DFT results

CsLiWO₄ in Cc, #9 / r2SCAN meta-GGA / atomic volume: 20.5 Å3/atom
Co₆OF₁₁ in Amm2, #38 / r2SCAN+U / atomic volume: 11.5 Å3/atom
MnCr₂HfS₆ in R3, #146 / r2SCAN meta-GGA / atomic volume: 18.6 Å3/atom
PdAgAu in C2, #5 / r2SCAN meta-GGA / atomic volume: 16.5 Å3/atom
CdGaAlTeS₃ in P1, #1 / r2SCAN+rVV10 / atomic volume: 24.9 Å3/atom
K₃NaMg₂Cl₈ in P3̄m1, #164 / r2SCAN+rVV10 / atomic volume: 28.2 Å3/atom
BaCuAs₂O₇ in P2₁/c, #14 / r2SCAN+U / atomic volume: 14.6 Å3/atom
KHf(CO3)(PO4) in P21 / r2SCAN meta-GGA / atomic volume: 15.3 Å3/atom
Sr₃Pt₇In₂ in R3̄m, #166 / r2SCAN meta-GGA / atomic volume: 20.4 Å3/atom
C₈H₁₈N₂O₄ in C2/m, #12 / r2SCAN+rVV10 / atomic volume: 7.9 Å3/atom [lab value: volume = 8.38 Å³/atom (298 K, diffraction)]
AgZn₈Ga₅ in I4̄, #82 / r2SCAN meta-GGA / atomic volume: 16.9 Å3/atom
La₃Cu₂Au₄ in C2/m, #12 / r2SCAN meta-GGA / atomic volume: 23.2 Å3/atom